First-principles data

r2SCAN meta-GGA gives ordered Al0.75Ga0.25N (P-43m, no. 215) a highest phonon frequency at q = 0 for the cell used in the calculation of 723.9 cm-1 and an enthalpy of mixing ΔH_mix from the F-43m end members AlN and GaN of 0.034 meV atom⁻¹.

r2SCAN meta-GGA predicts that W2TaN3 (R32, no. 155) has a lattice parameter a of 5.008 Å and a length of lattice vector c of 8.644 Å.

MACE-MPA-0 (machine-learned potential) gives a (100) slab of IrRhO4 (Cmmm, no. 65) (6.4 Å film) a γ_surf of 1.24 J m-2.

r2SCAN+D4 predicts that PbSb2O6-type calcium metaantimonate (P-31m, no. 162) has a calculated bandgap energy of 3.66 eV. When CaSb2O6 (P-31m) is measured, the band gap is 3.6 eV (layered structure).

DFT-LDA predicts that substitutional Cd on the Ga site in ordered ScIn0.5Ga0.5O3 (R3, no. 146) (1 in 4) (remark: doubtful: it includes the strain energy of another functional's geometry) has a substitutional energy of 4.28 eV.

r2SCAN meta-GGA predicts that alpha-NiS (P63/mmc) has a D(E) averaged from about 0.4 eV below to about 0.4 eV above EF of 0.705 states/eV per atom.

DFT (PBE) predicts that the (010) surface of FeB-type TiSi (Pnma) (5.5 Å film) has a D(E) averaged from about 0.2 eV below to about 0.2 eV above EF of 0.607 states/eV per atom.

DFT (PBE) gives a (11-20) slab of GaBP2 (P3m1, no. 156) (8.8 Å film) a γ_surf of 0.42 J m-2.

vdW-DF gives the (100) surface of HfZrSi2 (P21/m) (15.9 Å film) a workfunction of 3.41 eV.

DFT (PBE) gives a (100) slab of Al3CoRu2 (Cmmm, no. 65) (8.3 Å film) a D(E) averaged from about 0.2 eV below to about 0.2 eV above EF of 0.914 states/eV per atom.

DFT (PBEsol) predicts that beta-cobalt metal has a net magnetic moment μ of 1.64 Bohr magnetons per atom. Experiment gives it a saturation moment per atom of 1.75 μB (fcc, 0 K).

DFT-LDA predicts that Al2RbCsAs2O7 (Imm2, no. 44) (remark: doubtful: it includes the strain energy of another functional's geometry) has a ΔEf of -2.28 eV atom⁻¹.

DFT-LDA predicts that the (110) surface of ZnO (F-43m) (6.4 Å film) has a γ_surf of 1.22 J m-2.

MACE-MPA-0 (machine-learned potential) predicts that ZrSn2GeSi4O16 (Fmmm, no. 69) has a shear modulus (VRH average) of 114.9 GPa, a polycrystalline Young's modulus (Hill) of 292.4 GPa, a highest phonon frequency at q = 0 for the cell used in the calculation of 903.9 cm-1, a Hill-averaged Poisson ratio of 0.272, a polycrystalline P-wave velocity of 8.347 km s⁻¹ and a transverse acoustic velocity vT in polycrystalline form of 4.670 km s⁻¹.

HSE06@PBE gives ordered Na0.75Li0.25F (Pm-3m, no. 221) a calculated bandgap energy of 8.62 eV.

HSE06@PBE gives Sn3S2Se4 (Cm) a calculated direct band gap of 1.289 eV.

DFT (PBE) predicts that a neutral missing O atom (site 3 of 5) in Si5P6O25 (R-3, no. 148) (36-atom cell) has an average outward breathing displacement of the defect's nearest neighbours of -0.383 Å and a greatest distance moved by any host atom of 0.383 Å.

MACE-MPA-0 (machine-learned potential) gives a (11-20) slab of hexagonal iron monoselenide (7.7 Å film) a γ_surf of 0.19 J m-2.

DFT (PBE) gives the (100) surface of HfTiSi2 (Pmn21) (7.4 Å film) a workfunction of 3.76 eV.

DFT (PBE) gives the (10-10) surface of wurtzite InAs (P63mc) (7.4 Å film) a calculated bandgap energy of 0.89 eV. Experiment gives InAs (wurtzite, P63mc) a band gap of 0.44 eV (nanostructure, 300 K, polarized photocurrent spectroscopy).

DFT-LDA predicts that a 2D sheet of ordered Zr0.75Ti0.25Se2 (Pmm2, no. 25) (1 layer) (remark: doubtful: it includes the strain energy of another functional's geometry) has a ΔEf of -1.09 eV atom⁻¹.

DFT (PBE) gives substitutional Bi on the Sn site (site 2 of 2) in ordered Mg0.5Zn0.5SnO3 (R3, no. 146) (1 in 8) a calculated largest spacing between adjacent energy levels near the Fermi level of 1.002 eV and a calculated energy separation between the highest filled and lowest empty states of 0.000 eV.

DFT (PBEsol) predicts that a thin film exposing the (100) face of Ni5Pd (about 8 Å thick ({110} on the underlying cubic axes), with Co for the outermost Ni) has a net magnetic moment μ of 1.01 Bohr magnetons per atom.

DFT (PBE) gives a (111) slab of NiMo3 (Pm-3m, no. 221) (8.8 Å film) a D(E) averaged from about 0.2 eV below to about 0.2 eV above EF of 1.244 states/eV per atom.